First-principles data

[DFT (PBEsol)] rocksalt HfC in Fm-3m (remark: without LO-TO splitting): top optical phonon = 456 cm⁻¹
[SevenNet-0 (machine-learned potential)] tetragonal Mo1 O6 W1 in P4/mmm: volume = 14 Å³ per atom
[DFT (PBE)] YLaAl2O6 in P-3m1, on the lattice of YLuAl2O6: mean electron mass = 0.42 electron masses
[LAK] Ga1 Se1, sheet, strained +1.6% along both in-plane axes: energy relative to the unstrained cell = 6.183 meV/atom, mean in-plane stress, positive in tension = 1.929 N/m
[DFT-LDA] orthorhombic Al1 As1 In2 Sb2 in Imm2, +1.2% equibiaxial strain in (100): volume = 30 Å³ per atom
[PBE0@PBE] InGaAl2N4 in P-4m2: computed smallest direct gap = 3.431 eV
[PW91] tetragonal Bi1 Na1 O6 Ti2 in P4mm (remark: doubtful: it relaxed to a cell whose proportions differ from the given one's by over 8%): computed band gap = 2.3 eV [measured: Na0.5Bi0.5TiO3 (alloy, R3c): optical gap 3.03 eV (ceramic, direct-gap Tauc plot, UV-visible Tauc plot)]
[DFT (PBEsol)] β-Mg3As2: energy of formation = -0.6 eV per atom [measured: Mg3As2 (phase not stated): formation enthalpy -371.5 kJ/mol (298 K)]
[SevenNet-l3i5 (machine-learned potential)] tetragonal O6 Pb1 Sn1 Sr2 in P4/mmm: bulk modulus = 119 GPa
[AM05] cubic O3 W1 in Pm-3m, +1% equibiaxial strain in (001): volume = 14 Å³ per atom [measured: unstrained O3 W1 (P21/c): volume 13.24 Å³/atom (diffraction)]
[DFT (PBEsol)] trigonal Al1 Ga1 N2 in P3m1, -0.5% equibiaxial strain in (0001): volume = 11 Å³ per atom
[DFT (PBE)] tetragonal Ca1 Cu2 O2 in I4_1/amd, 5 GPa: change in volume = -6.186 %
[MACE-MPA-0 (machine-learned potential)] rhombohedral Mg1 Pb6 Se7 in R-3m: volume = 29 Å³ per atom
[DFT-LDA] GeSSe in C2/m (remark: without LO-TO splitting): top optical phonon = 348 cm⁻¹
[rev-vdW-DF2] hexagonal Fe1 Nb1 Se4 in P-6m2, -0.75% strain applied along the [11-20] axis: net moment = 0.2 μB per atom
[PET-OMat-S (machine-learned potential)] InGa3Sb4 in R3m, at 8 GPa (remark: without LO-TO splitting): top optical phonon = 242 cm⁻¹